When NbTa3 (Cmcm, no. 63) is calculated with PBEsol, the formation energy is 0.00 eV per atom.

When Ni3Pd3GeSi5 (P4mm, no. 99) is calculated with r2SCAN-L, the computed energy gap is 0.00 eV.

When LuNa3Cl6 (R-3, no. 148) is calculated with DD-RSH-CAM, the computed minimum direct energy gap is 8.881 eV.

We ran PBEsol on SnGe5SeTe5 (Pm, no. 6) and found that its formation energy is -0.14 eV per atom.

We ran MS0 on BiLaMg2O6 (R3, no. 146) and found that its formation energy is -2.42 eV per atom.

When Rh7Zn (Fm-3m, no. 225) is calculated with PBEsol (remark: doubtful), the density of states within about 0.2 eV of the Fermi energy is 1.171 states/eV per atom.

When P2-type sodium cobalt oxide is calculated with HSE06, the lattice parameter a is 2.865 Å, the unit-cell edge length c is 10.49 Å, the mass per unit volume is 5.071 g/cm³, the mean nearest-neighbor separation is 2.026 Å, the shortest bond length from Co to its first coordination sphere is 1.925 Å and the distance from cobalt to the furthest atom in its first coordination sphere is 1.925 Å.

We ran HSE06 on TaY3O7 (Cmcm, no. 63) (+2.25% shear strain between [001] and [100]) and found that its mean nearest-neighbor separation is 2.085 Å, its shortest bond length from O to its first coordination sphere is 1.967 Å and its distance from oxygen to the furthest atom in its first coordination sphere is 2.359 Å.

We ran PBEsol on FeSbO4 (iron antimonate) (I41md, no. 109) (remark: doubtful) and found that its formation energy is -1.35 eV per atom.

We ran PET-MAD-S 1.6 (machine-learned potential) on Ga2AlIn3P3Sb3 (P31c, no. 159) and found that its compression modulus is 56 GPa.

When K2CdGeSe3S (Cmc21) is calculated with r²SCAN, the formation energy is -0.97 eV per atom.

We ran PET-MAD-S 1.6 (machine-learned potential) on AlAu3SbP (P21/m, no. 11) and found that its V/N is 19.3 Å³/atom.

We ran PBEsol on AuHfGeSi (P4/nmm, no. 129) (on the lattice of HfCuGeSi) and found that its density of states within about 0.2 eV of the Fermi energy is 0.366 states/eV per atom.

When Ag2GeSiTe4 (Fmm2) (-2% uniaxial strain along [001]) is calculated with HSE06, the distance from tellurium to the furthest atom in its first coordination sphere is 2.915 Å.

When GaHgBr4 (P-1, no. 2) is calculated with HSE06+D3(BJ), the computed minimum direct energy gap is 3.512 eV and the hole conductivity effective mass (directional harmonic mean) is 1.195 m_0.

When C4H12Cl2CoN20 (P4nc, no. 104) (at 4 GPa) is calculated with PET-OMat-S (machine-learned potential), the V/N is 9.0 Å³/atom. Experiment gives C4H12Cl2CoN20 (P4nc) at ambient pressure a volume of 10.23 Å³/atom (153 K, diffraction).

When ZrFe2Si2 (I4/mmm, no. 139) is calculated with AM05 (remark: doubtful: it includes the strain energy of another functional's geometry), the formation energy is -0.77 eV per atom.

We ran r²SCAN on SrSiS3 (Pm-3m, no. 221) and found that its density of states within about 0.2 eV of the Fermi energy is 0.376 states/eV per atom, its G_VRH is 42.12 GPa, its VRH-averaged elastic modulus E is 106.4 GPa, its elastic constant C11 is 120.0 GPa, its elastic constant C12 is 52.49 GPa and its elastic constant C44 is 48.87 GPa.

When Co6Pt2FeNi (Amm2) is calculated with r²SCAN, the density of states within about 0.2 eV of the Fermi energy is 0.814 states/eV per atom, the spin polarisation near the Fermi level is -62.92 % and the max. atomic spin moment ms is 3.142 μB.

When Ruddlesden–Popper Sr3Ti2O7 (I4/mmm) is calculated with TASK, the computed minimum direct energy gap is 3.063 eV.

We ran revTPSS on HgMgSe2 (R3m, no. 160) and found that its V/N is 28.2 Å³/atom.

We ran evGW0@r2SCAN on OsRb4O4 (C2/m, no. 12) and found that its computed energy gap is 2.94 eV.

When BiTeSe3 (P21/m, no. 11) (at 1.5 GPa) is calculated with r²SCAN, the distance from selenium to the furthest atom in its first coordination sphere is 3.248 Å and the volume change is -5.797 %.

When NiLaBaSbO6 (Cm, no. 8) is calculated with HSE06, the computed energy gap is 3.90 eV.